- PbHf2C MAX phase, -0.75% isotropic strain within the (0001) plane: PBEsol volume 17.4 Å³ per atom
- SnGeSeTe (R3m, #160), at 1 GPa: PBEsol calculated direct band gap 0.186 eV
- InPt5Ge (P4/mmm, #123): PBEsol average DOS within approximately ±0.2 eV of the Fermi level 0.464 states/eV per atom, GH 73.37 GPa, E_VRH 197.9 GPa, single-crystal elastic constant C11 292.8 GPa, single-crystal elastic constant C12 197.4 GPa, single-crystal elastic constant C13 173.3 GPa
- HgIn4As4S (R3m): SevenNet-0+D3(BJ) (machine-learned potential) volume 28.0 Å³ per atom
- ordered Sn0.5Si0.5P (I-42d, #122), fixed ZnSiP2 cell: r²SCAN wavenumber of the lowest-lying optical phonon at the Brillouin zone centre (negative if imaginary) -131.6 cm⁻¹
- CdSe (R3m, #160), -2% [1-100] uniaxial strain: r²SCAN volume 28.7 Å³ per atom; vs experiment: unstrained CdSe (P63mc): volume 28.05 Å³/atom (diffraction)
- AlAs, +1.5% [110] uniaxial strain: r²SCAN D_calc 3.670 g/cm^3, average nearest-neighbour interatomic distance 2.459 angstrom, distance from arsenic to the closest atom in its first coordination shell 2.459 angstrom, longest As–X distance (X = first-shell neighbor) 2.471 angstrom, average transverse strain -0.365 %; vs experiment: unstrained AlAs (cubic, F-43m): density 3.76 g/cm³ (300 K)
- MgSrBaB2S6 (Cm, #8), -2% isotropic strain within the (100) plane: r²SCANh calculated direct band gap 2.621 eV
- SrBaSe2O6 (R-3, #148), +1.5% [1-100] uniaxial strain: r²SCAN+D3(BJ)-ATM ε∞ (isotropic average) 3.022, static refractive index n(0) averaged over directions 1.738
- ordered MgS0.5Te0.5 (P3m1, #156): LDA (remark: doubtful: it includes the strain energy of another functional's geometry) energy relative to the R3m phase -7.08 meV/atom
- NiAs-type SnIr, at 1.5 GPa: HSE06 average DOS within approximately ±0.2 eV of the Fermi level 0.286 states/eV per atom, average vF 10.64 10⁵ m/s
- PdTi2 (P4/nmm, #129): r²SCAN+D3(BJ)-ATM+SOC average DOS within approximately ±0.2 eV of the Fermi level 1.190 states/eV per atom
- TiHfAu (P-3m1): HSE06 volume 18.3 Å³ per atom
- Al2In (I4/mmm, #139): AM05 ΔHf 0.12 eV atom⁻¹
- IrNbTaV (F-43m, #216): PBEsol average DOS within approximately ±0.2 eV of the Fermi level 0.595 states/eV per atom, GH 113.0 GPa, E_VRH 294.4 GPa, single-crystal elastic constant C11 439.8 GPa, single-crystal elastic constant C12 152.4 GPa, single-crystal elastic constant C44 96.21 GPa
- In3AgSb2Te2 (P-4m2, #115): r²SCAN ΔHf -0.30 eV atom⁻¹